DFT results

r²SCAN+rVV10 gives Sc2Ge2Te5 [P-3m1] (+3% biaxial strain in the (0001) plane) a calculated smallest direct gap of 0.699 eV.
HSEsol predicts that hexagonal Hf$_{3}$Si$_{3}$N$_{8}$ [P$\bar{6}$] (on the lattice of Ge3Si3N8) has a calculated smallest direct gap of 2.078 eV.
DFT (PBEsol) gives zinc-blende gallium antimonide (on the lattice of GaBi) a shear modulus (Hill average) of 26.93 GPa, a Young's modulus (Hill average) of 62.15 GPa, an elastic constant C11 of 57.13 GPa, an elastic constant C12 of 16.32 GPa, an elastic constant C44 of 32.42 GPa and a Poisson's ratio (Hill average) of 0.154. In experiments on unstrained GaSb (F-43m), the shear modulus is 34 GPa (polycrystal, 298 K), the C11 is 89.7 GPa (302 K, ultrasonic pulse-echo), the C44 is 43.16 GPa (298 K, ultrasonic wave velocities) and the Poisson's ratio is 0.248 (isotropic average of measured elastic constants). In experiments on unstrained GaSb (cubic, F-43m), the C12 is 40.4 GPa (298 K). In experiments on unstrained GaSb (sphalerite, F-43m), the Young's modulus is 76 GPa.
DFT (PBEsol) predicts that Ba2SnZrO6 [P4/mmm] has a calculated band gap of 2.25 eV. Measurements on BaZr0.5Sn0.5O3 (alloy, Pm-3m) find a band gap of 4.2 eV (UV-vis diffuse reflectance at room temperature).
DFT (PBE) gives a freestanding sheet of VSeTe (+3% uniaxial strain in its plane, at right angles to a shortest lattice vector, other dimensions held) a magnetic moment of 0.31 μB/atom.
DFT (PBE) predicts that trigonal CaMn$_{2}$PAs [P3m1] (at 2 GPa) (remark: doubtful) has a shortest distance from P to its first shell of neighbours of 2.296 Å and a longest distance from P to its first shell of neighbours of 2.442 Å.
DFT (PBE) predicts that monoclinic Pt$_{2}$Ni$_{3}$Cu$_{5}$ [C2/m] (-1.5% uniaxial strain along [100]) has a longest distance from Ni to its first shell of neighbours of 2.651 Å and a mean transverse strain of 0.487 %.
rev-vdW-DF2 predicts that monoclinic ordered Sn$_{0.25}$Ge$_{0.75}$Te [Pm] (-3% biaxial strain in the (001) plane, other dimensions held) has a calculated band gap of 0.00 eV.
DFT (PBEsol) gives tetragonal LiBiCr$_{4}$O$_{8}$ [I$\bar{4}$m2] (+1.2% uniaxial strain along [100]) a lattice constant c of 8.296 Å, a density of 5.904 g/cm³, a mean distance to the nearest neighbour of 2.005 Å, a shortest distance from Bi to its first shell of neighbours of 2.163 Å, a longest distance from Bi to its first shell of neighbours of 2.170 Å and a mean transverse strain of -0.510 %.
DFT-LDA predicts that rhombohedral VGe$_{2}$Bi [R3m] (remark: doubtful: it includes the strain energy of another functional's geometry) has a formation energy of 0.29 eV/atom.
WC gives monoclinic NbMoS$_{4}$ [P2/m] a density of states within about 0.2 eV of the Fermi level of 0.508 states/eV per atom.
HSE06@PBE gives Ga8TeSe7 [P3m1] (-1.6% biaxial strain in the (0001) plane) a calculated band gap of 1.11 eV.
r2SCAN meta-GGA predicts that tetragonal Li$_{2}$SbNbO$_{6}$ [P4/m] has a formation energy of -2.19 eV/atom.
MACE-MPA-0 (machine-learned potential) gives YScNi2Ga10 [Pmmm] (+4.5% shear strain between [100] and [001]) an energy relative to the unstrained cell of 4.356 meV/atom and a shear stress of 1.817 GPa.
DFT (PBE) gives orthorhombic PTO [Amm2] a volume of 13.1 Å³/atom. Experiment gives PbTiO3 (P4mm) a volume of 12.67 Å³/atom (158 K, diffraction).
DFT (PBE) gives cubic KOs$_{2}$S$_{6}$ [Fd$\bar{3}$m] (at 2 GPa) a volume of 23.1 Å³/atom.